formula & space group & system & theory & remark & result & experiment \\
\hline
O10Ta3V & Pm & under 2 GPa & PBEsol & - & orientationally averaged effective hole mass (harmonic average) 1.853 m0 & - \\
Si2Ge2C & Cm & - & PBE & - & ΔHf 0.32 eV/atom & - \\
MgZn2O3 & P3m1 & -3% uniaxial strain along [1-100] & PBEsol & - & orientationally averaged effective hole mass (harmonic average) 0.803 m0; elastic strain energy 4.054 meV/atom; applied uniaxial stress (σ > 0 for tension) -3.401 GPa & - \\
Ag2Mg & Immm & -2.25% [001] uniaxial strain, lateral dimensions fixed & LDA & - & theoretical VBM–CBM gap 0.00 eV & - \\
Ge7Si3 & R3m & -3% (0001) biaxial strain & Tersoff (force field) & - & elastic strain energy 24.84 meV/atom; half-trace of the in-plane stress tensor (compression negative) -6.332 GPa & - \\
AlGaInP3 & Imm2 & - & PBEsol+D3(BJ) & doubtful: it includes the strain energy of another functional's geometry & ΔHf -0.33 eV/atom & - \\
B2 AuMg & Pm-3m & +1.5% (111) biaxial strain & PET-OMat-S (machine-learned potential) & - & cell volume per atom 18.4 Å3/atom & unstrained AuMg (Pm-3m): volume 17.48 Å³/atom (diffraction) \\
C7PbSi4 & P-6 & - & PBE+D3(BJ) & doubtful: the gap is so narrow that the bands may be inverted & orientationally averaged effective hole mass (harmonic average) 0.107 m0 & - \\
diiron phosphide (Fe2P) & P-62m & - & PBEsol & doubtful & spin polarization P close to the Fermi level -43.75 % & - \\
Ba3O9SnTi2 & Cmmm & +2.4% [100] uniaxial strain, lateral dimensions fixed & r2SCAN & - & mean NN distance 2.167 Å; min. Ba–1NN distance 2.772 Å; d_max from Ba to its first coordination shell 2.923 Å & - \\
NbS7SeW3 & P3m1 & - & PBE+D3(BJ) & - & electronic DOS in a window of about ±0.4 eV centered on the Fermi energy 0.197 states/eV per atom & - \\
HgSeSnTe & R3m & - & PBEsol & - & crystallographic density Dx 8.236 g/cm3; mean NN distance 2.948 Å; unit-cell edge length a 4.228 Å; unit-cell edge length c 20.55 Å; mean distance d_avg of the 6 nearest atoms from the Hg site 2.976 Å & - \\
MgPt & R-3m & - & PET-OMat-S (machine-learned potential) & - & cell volume per atom 16.5 Å3/atom & - \\
SnGe2Si5 & R3m & - & PBE & - & ΔHf 0.08 eV/atom & - \\
MoSe4W & - & atomically thin sheet, uniaxial strain of -0.75% in the sheet plane, transverse to the shortest primitive vector & PET-MAD-S 1.6 (machine-learned potential) & - & elastic strain energy 0.655 meV/atom; uniaxial membrane stress (negative in compression) -0.856 N/m & - \\
Al2As3Ga3Sb2 & I-4m2 & under 1.5 GPa & PBE & without LO-TO splitting & highest phonon wavenumber at q = 0 (without LO–TO splitting) 357 cm-1 & - \\